Computed values

MgMoN<sub>2</sub> (P6<sub>3</sub>/mmc), -2% equibiaxial strain in (0001) / PET-MAD-S 1.6 (machine-learned potential) / mean lattice thermal conductivity at 300 K 62.34 W/(m K) / lattice thermal conductivity across the c axis at 300 K 76.68 W/(m K) / lattice thermal conductivity along the c axis at 300 K 33.65 W/(m K) / mean lattice thermal conductivity at 300 K with a single isotope of each element 78.57 W/(m K)
marcasite-type RuAs2 (Pnnm), at 2 GPa / PET-OMat-S+D3(BJ) (machine-learned potential) / mean lattice thermal conductivity at 300 K 37.39 W/(m K) / mean lattice thermal conductivity at 300 K with a single isotope of each element 39.70 W/(m K); vs lab value: RuAs2 (Pnnm) at ambient pressure: thermal conductivity = 16 W/(m K) (polycrystal, 295 K, laser flash)
zinc-blende indium(III) phosphide (F-43m), +2% equibiaxial strain in (111) / PET-OMat-S (machine-learned potential) / mean lattice thermal conductivity at 300 K 57.08 W/(m K) / lattice thermal conductivity across the c axis at 300 K 56.58 W/(m K) / lattice thermal conductivity along the c axis at 300 K 58.09 W/(m K) / mean lattice thermal conductivity at 300 K with a single isotope of each element 57.48 W/(m K); vs lab value: unstrained InP (zincblende, F-43m): thermal conductivity = 70 W/(m K) (298 K), thermal conductivity = 0.7 W/(cm K) (300 K)
zinc-blende ZnS, at p = 4.5 GPa / PET-OMAD-S+D3(BJ) (machine-learned potential) / mean lattice thermal conductivity at 300 K 42.38 W/(m K) / mean lattice thermal conductivity at 300 K with a single isotope of each element 49.64 W/(m K); vs lab value: ZnS (F-43m) at ambient pressure: thermal conductivity = 27 W/(m K) (m-ZnS grade)
Si<sub>2</sub>N<sub>2</sub>O (disilicon dinitride oxide) (Cmc2<sub>1</sub>), +1% [010] uniaxial strain / PET-OMat-S (machine-learned potential) / mean lattice thermal conductivity at 300 K 68.63 W/(m K) / mean lattice thermal conductivity at 300 K with a single isotope of each element 69.67 W/(m K)
zinc-blende aluminium phosphide (F-43m) / PET-OMat-S (machine-learned potential) / mean lattice thermal conductivity at 300 K 89.62 W/(m K) / mean lattice thermal conductivity at 300 K with a single isotope of each element 89.62 W/(m K); vs lab value: thermal conductivity = 92 W/(m K) (cubic)
Ga2AlP2Sb (Cm) / PET-OMat-S+D3(BJ) (machine-learned potential) (remark: doubtful) / mean lattice thermal conductivity at 300 K 21.40 W/(m K) / mean lattice thermal conductivity at 300 K with a single isotope of each element 21.80 W/(m K)
rutile magnesium difluoride (P4<sub>2</sub>/mnm), at p = 4 GPa / PET-OMat-S (machine-learned potential) / mean lattice thermal conductivity at 300 K 20.39 W/(m K) / lattice thermal conductivity across the c axis at 300 K 17.05 W/(m K) / lattice thermal conductivity along the c axis at 300 K 27.06 W/(m K) / mean lattice thermal conductivity at 300 K with a single isotope of each element 20.67 W/(m K); vs lab value: MgF2 (P42/mnm) at ambient pressure: thermal conductivity = 15 W/(m K) (293 K), thermal conductivity = 21 W/(m K) (single crystal, in the basal plane), thermal conductivity = 30 W/(m K) (single crystal, along c)
delafossite copper(I) gallium oxide, +2.4% equibiaxial strain in (0001) / PET-OMat-S (machine-learned potential) / mean lattice thermal conductivity at 300 K 13.96 W/(m K) / lattice thermal conductivity across the c axis at 300 K 9.428 W/(m K) / lattice thermal conductivity along the c axis at 300 K 23.04 W/(m K) / mean lattice thermal conductivity at 300 K with a single isotope of each element 14.12 W/(m K)
zinc-blende AlAs (F-43m), at 0.5 GPa / GGA-PBEsol / mean lattice thermal conductivity at 300 K 74.09 W/(m K) / mean lattice thermal conductivity at 300 K with a single isotope of each element 74.09 W/(m K); vs lab value: AlAs (F-43m) at ambient pressure: thermal conductivity = 0.8 W/(cm K) (300 K)
BeTe (F-43m), +0.75% biaxial strain in the (001) plane / PET-OMAD-S (machine-learned potential) / mean lattice thermal conductivity at 300 K 83.34 W/(m K) / lattice thermal conductivity across the c axis at 300 K 83.37 W/(m K) / lattice thermal conductivity along the c axis at 300 K 83.27 W/(m K) / mean lattice thermal conductivity at 300 K with a single isotope of each element 161.0 W/(m K)
cristobalite-type boron orthophosphate (I-4), at p = 3 GPa / PET-OMat-S (machine-learned potential) / mean lattice thermal conductivity at 300 K 57.07 W/(m K) / lattice thermal conductivity across the c axis at 300 K 59.44 W/(m K) / lattice thermal conductivity along the c axis at 300 K 52.33 W/(m K) / mean lattice thermal conductivity at 300 K with a single isotope of each element 57.38 W/(m K)
rock-salt calcium monotelluride (Fm-3m), at p = 4 GPa / GGA-PBEsol / mean lattice thermal conductivity at 300 K 22.92 W/(m K) / mean lattice thermal conductivity at 300 K with a single isotope of each element 24.96 W/(m K)
rock-salt BaSe (Fm-3m), -2% uniaxial strain along [111] / PET-OMat-S (machine-learned potential) / mean lattice thermal conductivity at 300 K 6.790 W/(m K) / lattice thermal conductivity across the c axis at 300 K 6.747 W/(m K) / lattice thermal conductivity along the c axis at 300 K 6.878 W/(m K) / mean lattice thermal conductivity at 300 K with a single isotope of each element 6.932 W/(m K)
hexagonal lanthanum(III) oxide (P-3m1) / PET-MAD-S 1.6 (machine-learned potential) / mean lattice thermal conductivity at 300 K 3.233 W/(m K) / lattice thermal conductivity across the c axis at 300 K 3.441 W/(m K) / lattice thermal conductivity along the c axis at 300 K 2.818 W/(m K) / mean lattice thermal conductivity at 300 K with a single isotope of each element 3.234 W/(m K)
zinc-blende beryllium selenide / PET-MAD-S 1.6+D3(BJ) (machine-learned potential) / mean lattice thermal conductivity at 300 K 111.2 W/(m K) / mean lattice thermal conductivity at 300 K with a single isotope of each element 266.3 W/(m K)
zinc-blende gallium(III) arsenide (F-43m), at p = 3 GPa / GGA-PBEsol / mean lattice thermal conductivity at 300 K 39.92 W/(m K) / mean lattice thermal conductivity at 300 K with a single isotope of each element 40.95 W/(m K); vs lab value: GaAs (F-43m) at ambient pressure: thermal conductivity = 0.46 W/(cm K), or 46 W/(m K) (300 K)
Sr2ZnN2 (I4/mmm), +1.5% biaxial strain in the (001) plane / PET-MAD-S 1.6 (machine-learned potential) / mean lattice thermal conductivity at 300 K 4.464 W/(m K) / lattice thermal conductivity across the c axis at 300 K 4.185 W/(m K) / lattice thermal conductivity along the c axis at 300 K 5.021 W/(m K) / mean lattice thermal conductivity at 300 K with a single isotope of each element 4.545 W/(m K)
rock-salt strontium monoselenide, at p = 2 GPa / PET-OMat-S (machine-learned potential) / mean lattice thermal conductivity at 300 K 16.83 W/(m K) / mean lattice thermal conductivity at 300 K with a single isotope of each element 18.00 W/(m K)
MgSiN<sub>2</sub> (magnesium silicon nitride) (R-3m) / PET-OMat-S (machine-learned potential) / mean lattice thermal conductivity at 300 K 40.80 W/(m K) / lattice thermal conductivity across the c axis at 300 K 43.36 W/(m K) / lattice thermal conductivity along the c axis at 300 K 35.67 W/(m K) / mean lattice thermal conductivity at 300 K with a single isotope of each element 43.48 W/(m K); vs lab value: MgSiN2 (Pna21): thermal conductivity = 23 W/(m K) (ceramic, 300 K), thermal conductivity = 23 W/(m K) (polycrystal, 300 K)
2H-SiC (P63mc), +1.5% shear strain between [0001] and [11-20] / PET-MAD-S 1.6 (machine-learned potential) / mean lattice thermal conductivity at 300 K 466.1 W/(m K) / lattice thermal conductivity across the c axis at 300 K 487.6 W/(m K) / lattice thermal conductivity along the c axis at 300 K 423.0 W/(m K) / mean lattice thermal conductivity at 300 K with a single isotope of each element 511.3 W/(m K); vs lab value: unstrained SiC (6H, P63mc): thermal conductivity = 490 W/(m K) (single crystal, in the basal plane, 300 K, high purity), thermal conductivity = 273 W/(m K) (single crystal, along c, 300 K, semi-insulating); unstrained SiC (phase not stated): thermal conductivity = 4.9 W/(cm K) (300 K)
wurtzite gallium(III) nitride, -3% [0001] uniaxial strain / PET-OMat-S (machine-learned potential) / mean lattice thermal conductivity at 300 K 218.3 W/(m K) / lattice thermal conductivity across the c axis at 300 K 215.5 W/(m K) / lattice thermal conductivity along the c axis at 300 K 223.9 W/(m K) / mean lattice thermal conductivity at 300 K with a single isotope of each element 290.0 W/(m K); vs lab value: GaN (P63mc): thermal conductivity = 2 W/(cm K) (single crystal, 1e+18 carriers per cm³, in the basal plane, 298 K, n-type, laser flash), thermal conductivity = 2 W/(cm K) (single crystal, 1e+18 carriers per cm³, along c, 298 K, n-type, laser flash); unstrained GaN (P63mc): thermal conductivity = 2.3 W/(cm K), or 230 W/(m K) (bulk)
LuBi<sub>2</sub>O<sub>4</sub>Cl (P4/mmm) / PET-OMat-S+D3(BJ) (machine-learned potential) / mean lattice thermal conductivity at 300 K 6.386 W/(m K) / lattice thermal conductivity across the c axis at 300 K 8.929 W/(m K) / lattice thermal conductivity along the c axis at 300 K 1.300 W/(m K) / mean lattice thermal conductivity at 300 K with a single isotope of each element 6.424 W/(m K)
half-Heusler hafnium nickel stannide / PET-OMat-S (machine-learned potential) / mean lattice thermal conductivity at 300 K 16.33 W/(m K) / mean lattice thermal conductivity at 300 K with a single isotope of each element 16.92 W/(m K); vs lab value: thermal conductivity = 7 W/(m K) (half-Heusler, MgAgAs type, 298 K)